- CaC2-type LaC2, +1.6% strain applied along the [001] axis: WC lowest zone-center optical phonon frequency (negative if imaginary) 301.3 cm⁻¹
- ZrSnO4 in Cmmm, -1% biaxial strain in the (010) plane: rigid-ion Morse (force field) lowest zone-center optical phonon frequency (negative if imaginary) 145.7 cm⁻¹
- orthorhombic Ir2NiCoAl8 in C222, no. 21: MACE-MPA-0 (machine-learned potential) lowest zone-center optical phonon frequency (negative if imaginary) 51.86 cm⁻¹
- CrWCN in R3m: SevenNet-0 (machine-learned potential) lowest zone-center optical phonon frequency (negative if imaginary) -175.5 cm⁻¹
- trigonal Mo4S3Te5 in P3m1, no. 156: rVV10 lowest zone-center optical phonon frequency (negative if imaginary) 16.40 cm⁻¹
- trigonal CdHgZnS3 in P3m1, no. 156: DFT (r2SCAN) lowest zone-center optical phonon frequency (negative if imaginary) 27.85 cm⁻¹
- hexagonal HfN in P63/mmc, no. 194, +3.6% strain along the [0001] axis, no transverse cell relaxation: DFT (PBEsol) lowest zone-center optical phonon frequency (negative if imaginary) 117.8 cm⁻¹
- cubic Hf3N4 in I-43d: DFT (PBEsol) lowest zone-center optical phonon frequency (negative if imaginary) 102.6 cm⁻¹
- monoclinic SnCd6SeTe6 in Cm, no. 8: PET-OMAD-S (machine-learned potential) (remark: doubtful) lowest zone-center optical phonon frequency (negative if imaginary) 18.33 cm⁻¹
- trigonal In5GaP6 in P3m1, no. 156: GFN1-xTB (tight binding) lowest zone-center optical phonon frequency (negative if imaginary) 31.04 cm⁻¹
- orthorhombic HfF2I2 in Cmmm, no. 65, at 1.5 GPa: PET-OMAD-S+D3(BJ) (machine-learned potential) lowest zone-center optical phonon frequency (negative if imaginary) 33.71 cm⁻¹
- tetragonal SrLaGaO4 in I4mm, no. 107, biaxially strained by -1.5% in the (100) plane, cell otherwise fixed: DFT (PBEsol) lowest zone-center optical phonon frequency (negative if imaginary) 104.6 cm⁻¹, mean high-frequency relative permittivity 4.473; vs measured: unstrained SrLaGaO4 (tetragonal K2NiF4 type, I4/mmm): electronic permittivity 4.05 (single crystal, along c, 10 K, far-infrared reflectance)
- tetragonal Rb2CaH4 in I4/mmm, no. 139, under biaxial strain of -3% in the (110) plane: WC lowest zone-center optical phonon frequency (negative if imaginary) 60.11 cm⁻¹
- orthorhombic Ge3Si5 in Cmm2, no. 35, -1.6% strain applied along the [010] axis: DFT (PBEsol) lowest zone-center optical phonon frequency (negative if imaginary) 81.47 cm⁻¹
- tetragonal CoNiSi2 in P4/mmm, no. 123, biaxially strained by -3.6% in the (100) plane, cell otherwise fixed: DFT (PBEsol) lowest zone-center optical phonon frequency (negative if imaginary) 155.5 cm⁻¹
- Pb2Hg6SeSTe6 in R3m: PET-OMat-S (machine-learned potential) lowest zone-center optical phonon frequency (negative if imaginary) 14.89 cm⁻¹